DFT results

| Crystal | Space group | Case | Method | Average volume per atom [Å³/atom] | observed |
|---|---|---|---|---|---|
| PtScZn | I4mm, No. 107 | - | r2SCAN | 17 | - |
| COTi$_3$ | P3m1, No. 156 | - | r2SCAN | 12 | - |
| HfRh2Be | Fm-3m | - | r2SCAN | 14 | - |
| perovskite CaCsH$_3$ | - | - | r2SCAN+rVV10 | 19 | - |
| FeLaN$_2$ | I$\bar{4}$2d, No. 122 | - | r2SCAN | 14 | - |
| AgO$_4$Tc | I4$_1$/amd, No. 141 | - | r2SCAN+rVV10 | 15 | AgO4Tc (I41/a): volume 13.84 Å³/atom (100 K, diffraction) |
| Cs$_2$O$_{12}$Sr$_2$W$_3$ | P2$_1$3, No. 198 | - | r2SCAN | 22 | - |
| B1 CeN | - | - | r2SCAN | 16 | volume 15.73 Å³/atom (diffraction) |
| BeF$_3$Na | P2$_1$, No. 4 | - | r2SCAN+rVV10 | 11 | - |
| AsBa$_2$CuF$_2$ | P6$_3$/mmc, No. 194 | - | r2SCAN | 22 | - |
| Cu$_3$KSe$_2$ | C2/m, No. 12 | - | r2SCAN+rVV10 | 19 | - |
| CdCs$_2$Pb$_4$ | C2, No. 5 | - | r2SCAN+rVV10 | 47 | - |
| CsLiSe$_3$Th | Cmcm, No. 63 | - | r2SCAN+rVV10 | 31 | - |
| GaMg | Cmcm, No. 63 | - | r2SCAN | 20 | GaMg (I41/a): volume 19.16 Å³/atom (diffraction) |
| Ca2Pd | I4/mmm | - | r2SCAN+rVV10 | 28 | - |
| Ca$_3$HSn | Pm$\bar{3}$m, No. 221 | - | r2SCAN | 24 | - |
| rock-salt HRb | Fm$\bar{3}$m, No. 225 | - | r2SCAN+rVV10 | 26 | volume 27.50 Å³/atom (diffraction) |
| AsGa | - | - | r2SCAN | 23 | volume 22.59 Å³/atom (diffraction) |
| BrISn | Pnma, No. 62 | - | rev-vdW-DF2 | 34 | - |
| BaBiK | Pnma, No. 62 | - | HSE06+D3 | 40 | - |
| FGaO | Pmn2$_1$, No. 31 | - | r2SCAN+D4 | 10 | - |
| CsNbO$_6$W | P2$_1$2$_1$2$_1$, No. 19 | - | r2SCAN | 16 | - |
| CsCo2TaSe6 | Cm | no spin | r2SCAN | 28 | - |
| Ga$_2$GeRe | P4$_2$/mnm, No. 136 | - | r2SCAN | 18 | - |